Calculated properties

[DFT (LDA)] α-GaPO4 (P3121), at 16 GPa: change in volume = -21.31 %
[rev-vdW-DF2] hexagonal Ge2Sb2Te5, +3.6% shear strain between [11-20] and [0001]: mean distance to the nearest neighbour = 2.978 Å, shortest distance from Sb to its first shell of neighbours = 2.995 Å, longest distance from Sb to its first shell of neighbours = 3.199 Å
[DFT-PBE] trigonal GaIn2Sb3 (P3m1) (remark: without LO-TO splitting): highest zone-center phonon frequency = 188 cm⁻¹
[rev-vdW-DF2] Ge8SSe7 (Pm), -1.5% biaxial strain in the (001) plane: hole mass (harmonic mean over directions) = 0.395 m_e, energy relative to the unstrained cell = 3.592 meV/atom, mean in-plane stress, positive in tension = -1.631 GPa
[DFT-r2SCAN] B1 BaS, +1.5% biaxial strain in the (001) plane, other dimensions held: hole mass (harmonic mean over directions) = 0.614 m_e
[DFT-PBEsol] zinc blende ZnSe, +2.4% biaxial strain in the (001) plane: hole mass (harmonic mean over directions) = 0.207 m_e, energy relative to the unstrained cell = 5.786 meV/atom, mean in-plane stress, positive in tension = 1.746 GPa [measured: unstrained ZnSe (zincblende, F-43m): hole mass 0.6 m_e]
[WC] Mg2CdZnO4 (Pm), +1.6% biaxial strain in the (001) plane, other dimensions held: calculated smallest direct gap = 1.121 eV
[DFT-PBEsol] NaCl-type ThS: elastic constant C44 = 9.02 GPa, Poisson's ratio (Hill average) = 0.362
[DFT-PBE] monoclinic ordered LiGa0.5Al0.5O2 (C2/m), +2% biaxial strain in the (001) plane: volume = 9.0 Å³ per atom
[PBE+D3(BJ)] trigonal ordered In0.25Ga0.75Se0.25S0.75 (P3m1), -1% uniaxial strain along [0001]: lattice constant a = 3.707 Å, lattice constant c = 15.63 Å, density = 4.456 g/cm³, mean distance to the nearest neighbour = 2.425 Å, shortest distance from In to its first shell of neighbours = 2.496 Å, longest distance from In to its first shell of neighbours = 2.614 Å
[MACE-MPA-0+D3(BJ) (machine-learned potential)] rhombohedral Cu3AgO2 (R-3m): bulk modulus = 91 GPa
[PET-OMAD-S (machine-learned potential)] monoclinic Ge11Si3 (Cm): volume = 22.1 Å³ per atom
[DFT-r2SCAN] tetragonal NbTi3ZrN5 (I4mm) (remark: doubtful: it includes the strain energy of another functional's geometry): formation energy = -1.74 eV per atom
[GFN1-xTB (tight binding)] tetragonal NiCoSi4 (P4/mmm), -1.5% uniaxial strain along [100]: volume = 14.1 Å³ per atom
[DFT (LDA)] tetragonal GaLiCs2I6 (P4/mmm): calculated band gap = 0.00 eV
[DFT (LDA)] tetragonal Cd4La (I4/mmm): calculated band gap = 0.00 eV
[GLLB-SC] ordered W0.5Mo0.5S2, nanosheet, -1.5% biaxial strain in its plane (remark: doubtful): mean electron effective mass = 0.66 electron masses
[DFT-PBE] trigonal Al3CoRu2 (P-3m1): resistivity times mean free path, ρλ (along c) = 8.493 10⁻¹⁶ Ω m²
[DFT-r2SCAN] trigonal Al2YSi2 (P-3m1): volume = 20.0 Å³ per atom [measured: volume 20.06 Å³/atom (diffraction)]
[DFT-PBE] orthorhombic CoFeSi4 (Cmce): volume = 12.7 Å³ per atom
[DFT-PBEsol] V3Sb2Se3 (P-62m), on the lattice of V3As2Se3: density of states within about 0.2 eV of the Fermi level = 0.792 states/eV per atom, spin polarisation near the Fermi level = 35.58 %, largest spin moment on one atom = 0.876 μB
[DFT-PBE] orthorhombic Ti2N2O (Cmc21): bulk modulus = 102 GPa
[DFT-PBE] monoclinic ordered AlTa0.5Nb0.5O4 (Cm), -1% biaxial strain in the (001) plane: calculated smallest direct gap = 3.346 eV
[DFT-PBEsol] orthorhombic Si2N2O (Cmc21), at 4 GPa: lattice constant a = 8.841 Å, lattice constant b = 5.437 Å, lattice constant c = 4.816 Å, density = 2.875 g/cm³, mean distance to the nearest neighbour = 1.664 Å [measured: Si2N2O (Cmc21): a = 8.843, b = 5.473, c = 4.835 Å (on the paper's own axes); Si2N2O (orthorhombic, Cmc21) at ambient pressure: density 2.81 g/cm³ (theoretical density)]